When tetragonal Ag1 Br6 Na1 Rb2 (#87) is calculated with r²SCAN+rVV10, the density is 4.06 g cm⁻³, the E$_{hull}$ (compound itself excluded from the hull) is 81 meV atom⁻¹ and the crystal binding energy relative to isolated atoms is 2.69 eV per atom. When tetragonal Ba1 Pd2 Sb2 (#123) is calculated with r²SCAN+rVV10, the E$_f$ is -0.77 eV per atom. We ran r²SCAN+rVV10 on cubic perovskite RbHgF$_3$ and found that its density is 6.19 g cm⁻³, its E$_{hull}$ (compound itself excluded from the hull) is 14 meV atom⁻¹ and its crystal binding energy relative to isolated atoms is 3.04 eV per atom. We ran an optimally tuned hybrid (PBE-based) on tetragonal Ba1 F1 Li1 Se1 (#129) and found that its optimally tuned α$_{SR}$ is 39.7 % and its spread of the Wannier function used for tuning is 2.74 Å². We ran r²SCAN+U on tetragonal Co1 K1 O2 (#123) (remark: the magnetic order is undecided) and found that its maximum local magnetic moment is 2.56 μ_B, its μ$_{0M}$ is 0.65 T, its unsigned degree of spin polarisation at E$_F$ is 23 % and its energy gain of the FM state over the most stable alternative spin configuration is 2 meV per magnetic atom. When monoclinic Fe1 Ni1 S4 (#14) is calculated with DFT-r2SCAN, the magnetization M is 0.00 μB per atom. We ran HSEsol on NaAlTe2 (I-42d) and found that its calculated E$_g$ (direct) is 3.12 eV, its density is 3.84 g cm⁻³ and its E$_{hull}$ (compound itself excluded from the hull) is 10 meV atom⁻¹. When monoclinic Cu3 O2 Rb1 (#15) is calculated with DFT-PBEsol, the calculated VBM–CBM gap is 1.36 eV. When cubic Br3 Cs1 Hg1 (#221) is calculated with r²SCAN+rVV10, the density is 5.57 g cm⁻³, the E$_{hull}$ (compound itself excluded from the hull) is 15 meV atom⁻¹, the crystal binding energy relative to isolated atoms is 2.36 eV per atom and the N(E$_F$) is 0.14 per eV per atom. We ran r²SCAN+U on Hg2FeWO6 (P-1) and found that its calculated E$_g$ (direct) is 0.64 eV. We ran r²SCAN+U on orthorhombic Cd1 Mn1 O3 (#62) and found that its V/N is 10.3 Å³/atom. When Si2P2Se (Cc) is calculated with DFT-r2SCAN, the calculated VBM–CBM gap is 1.40 eV. When orthorhombic Cr1 O8 V1 Y2 (#22) is calculated with r²SCAN+U, the volume expansion upon Li insertion is 3.4 %, the V$_{avg}$ for Li intercalation is 2.40 V, the average binding energy of interstitial Li is 2.40 eV per atom, the E$_{hull}$ of the Li-filled phase (that phase excluded from the hull) is 73 meV atom⁻¹ and the average Li insertion potential is 2.40 V. We ran rev-vdW-DF2 on orthorhombic Br5 Rb1 Tl4 (#63) (remark: the crystal is unstable) and found that its ΔE for Br(s) release is 1.68 eV per Br atom. When tetragonal Br1 Cs2 I5 Pd1 (#107) is calculated with r²SCAN+rVV10, the density is 5.16 g cm⁻³, the E$_{hull}$ (compound itself excluded from the hull) is 6 meV atom⁻¹ and the crystal binding energy relative to isolated atoms is 2.62 eV per atom. When tetragonal Ag1 O3 Pa1 (#141) is calculated with DFT-PBE, the density is 7.41 g cm⁻³, the E$_{hull}$ (compound itself excluded from the hull) is 88 meV atom⁻¹ and the crystal binding energy relative to isolated atoms is 6.21 eV per atom. We ran r²SCAN+U on triclinic Cr1 K1 O4 Rb2 (#2) and found that its energy required to liberate one O$_2$ molecule is 6.52 eV per molecule and its mass of O$_2$ liberated in step 1 per unit mass of starting material is 3.3 %. When Zr13Co14Pb7Te6 (R3) is calculated with DFT-r2SCAN, the V/N is 18.8 Å³/atom. Measurements on F12 K4 Mn3 (I41/amd) find a volume of 14.97 Å³/atom (diffraction). We ran r²SCAN+U on orthorhombic F12 K4 Mn3 (#65) and found that its V/N is 14.8 Å³/atom. When NaAuO2 (C2/m) is calculated with r²SCANh, the E$_f$ is -0.86 eV per atom. When tetragonal Ge1 Ru4 Si1 Ti2 (#123) is calculated with DFT-r2SCAN, the density is 9.24 g cm⁻³, the E$_{hull}$ (compound itself excluded from the hull) is 2 meV atom⁻¹ and the crystal binding energy relative to isolated atoms is 6.25 eV per atom. As measured, Bi3 Br1 O4 (Pnna) has a volume of 19.23 Å³/atom (diffraction). When tetragonal Bi3 Br1 O4 (#123) is calculated with r²SCAN+rVV10, the V/N is 17.8 Å³/atom. We ran r²SCAN+D4 on rhombohedral Au3 Br1 Se1 (#160) and found that its E$_f$ is 0.05 eV per atom. We ran DFT-r2SCAN on SrGeN2 (P212121) and found that its magnetization M is 0.00 μB per atom.